compound, space group, case, functional, remark, result, experimental value
NbCrP, P-62m, -, MACE-MPA-0 (machine-learned potential), -, elastic constant C44 139.6 GPa; Poisson's ratio (Hill average) 0.321; longitudinal speed of sound in a polycrystal 7.491 km/s; transverse speed of sound in a polycrystal 3.850 km/s; elastic Debye temperature 542.1 K, -
ZrPtAl, P-62c, "Ir-for-Pt substitution (next to 6 Al and 3 Zr), 1 in 12", DFT-r2SCAN, -, lattice constant a 7.019 Å; lattice constant c 7.477 Å; mean distance from the doped site to its 9 nearest neighbours 2.647 Å; change in volume per atom -0.061 %, -
Zr3AlC2 MAX phase, P63/mmc, "Sr-for-Zr substitution (6-fold site), 1 in 18", DFT-r2SCAN, -, lattice constant a 3.362 Å; lattice constant c 20.12 Å; mean distance from the doped site to its 6 nearest neighbours 2.573 Å; change in volume per atom 2.538 %, -
B2 NiMn, -, "W-for-Mn substitution, 12.5% W", MS1, -, density of states within about 0.4 eV of the Fermi level 0.762 states/eV per atom; spin polarisation near the Fermi level -41.58 %; net spin moment of the cell 34.9 μB; largest spin moment on one atom 3.863 μB, -
Cs2HfCl4Br2, C2/m, "(100)-oriented surface, 6.4 Å film", DFT-PBEsol, -, surface energy 0.10 J/m2, -
NbFeP, Pnma, -, r2SCAN-L, doubtful: it includes the strain energy of another functional's geometry, formation energy -0.80 eV/atom, -
CaSn4Se6, Cmm2, "(100)-oriented surface, 8.7 Å film", DFT-PBEsol, -, mean distance to the nearest neighbour 2.773 Å; distance between the film's outermost nuclei 6.748 Å; shortest distance between two atoms 2.663 Å, -
In12GaSn3, P4/mmm, "neutral In vacancy (site 1 of 5), 32-atom cell", DFT-r2SCAN, -, mean outward shift of the defect site's first shell of neighbours -0.138 Å; largest shift of a host atom 0.276 Å, -
RuCo2CuAl4, I4/mmm, -, DFT-PBEsol, -, density of states within about 0.2 eV of the Fermi level 0.369 states/eV per atom; shear modulus (Hill average) 102.4 GPa; Young's modulus (Hill average) 259.0 GPa; elastic constant C11 319.6 GPa; elastic constant C12 94.79 GPa; elastic constant C13 148.3 GPa, -
Fe4Co5Al3, Imm2, -, DFT-PBEsol, -, computed band gap 0.00 eV, -
Ga6PNAs3Sb, Pm, -, HSE12s, -, computed band gap 0.00 eV, -
In3GaSe3S, -, "neutral Se vacancy (site 3 of 3) in a sheet, 32-atom cell", DFT-HSE06, -, height between the outermost atoms 5.345 Å; mean outward shift of the defect site's first shell of neighbours -0.282 Å; largest shift of a host atom 0.366 Å, -
Ge2Si10H3, -, sheet, sX-LDA, -, computed smallest direct gap 1.397 eV, -
SrCa2Ni9, R-3m, -, DFT-r2SCAN, -, formation energy -0.07 eV/atom, -
TiNb3C2P2, P3m1, "Bi-for-P substitution (next to 3 Nb and 3 Ti), 1 in 8", optB88-vdW, -, density of states within about 0.4 eV of the Fermi level 0.311 states/eV per atom, -
TaNb11, -, "(001) film, about 15 Å thick, with W for the outermost Nb", rev-vdW-DF2, -, density of states within about 0.2 eV of the Fermi level 1.453 states/eV per atom, -
Rb4K2Fe2O5, Cm, -, PBEsol+DMFT, -, largest lasting moment of a d shell in the paramagnet 3.790 μB; largest instantaneous moment of a d shell 3.848 μB, -
ZrTiSn, -, "(001) film, about 8 Å thick (on the ordered crystal's own axes)", PBEsol+SOC, -, magnetic moment 0.15 μB/atom, -
MoNi9Ga2, P4/mmm, "neutral Ga vacancy, 48-atom cell", DFT-r2SCAN, -, mean outward shift of the defect site's first shell of neighbours -0.037 Å; largest shift of a host atom 0.050 Å, -
Ti3TaW4, Cmm2, "(100)-oriented surface, 7.9 Å film", r2SCAN+D3(BJ), doubtful: it includes the strain energy of another functional's geometry, surface energy 3.39 J/m2, -
Ag2ZnGeS4, Pmn21, "Sb-for-Zn substitution, 1 in 4", PET-OMat-S (machine-learned potential), -, substitution energy 2.13 eV, -
LaIr3Pt2, P6/mmm, "Ba-for-La substitution, 1 in 6", DFT-HSE06, doubtful, substitution energy 2.58 eV, -
Y2VAsO8, I-4, -, DFT-PBEsol, -, static dielectric constant 14.8, -
K3Ag3As2, R-3m, -, SevenNet-0+D3(BJ) (machine-learned potential), -, volume 26.8 Å³/atom, volume = 27.64 Å³/atom (diffraction)
ZrCoZn4, Pmma, "Cu-for-Co substitution, 25% Cu", DFT-HSE06, -, density of states within about 0.4 eV of the Fermi level 0.345 states/eV per atom, -
Co3NiCu2, P-6m2, "(11-20)-oriented surface, 4.9 Å film", EAM (force field), -, surface energy 2.02 J/m2, -
MnNi5, Cmmm, "(100)-oriented surface, 7.0 Å film", DFT-HSE06, -, magnetic moment 1.39 μB/atom, -
C54 TiSi2, Fddd, -, DFT-HSE06, doubtful: it includes the strain energy of another functional's geometry, formation energy -0.58 eV/atom, "formation enthalpy = -170 kJ/mol (give or take 0.029, by high-temperature calorimetry)"
LuNbO4, C2/m, "(001)-oriented surface, 20.2 Å film", vdW-DF-cx, doubtful: it includes the strain energy of another functional's geometry, surface energy 1.23 J/m2, -
AgLiCdSiSe4, I-4, -, PET-OMAD-S+D3(BJ) (machine-learned potential), -, elastic constant C44 14.31 GPa; highest zone-centre vibration of the computed cell 432.1 cm⁻¹; Poisson's ratio (Hill average) 0.372; longitudinal speed of sound in a polycrystal 3.642 km/s; transverse speed of sound in a polycrystal 1.644 km/s; elastic Debye temperature 193.8 K, -
chalcopyrite ZnGeP2, I-42d, "Bi-for-Ge substitution, 1 in 16", MS1, doubtful: it includes the strain energy of another functional's geometry, substitution energy 2.29 eV, -
LaYFe2CGe2, Cm, "(010)-oriented surface, 4.0 Å film", DFT-r2SCAN, -, work function 3.69 eV, -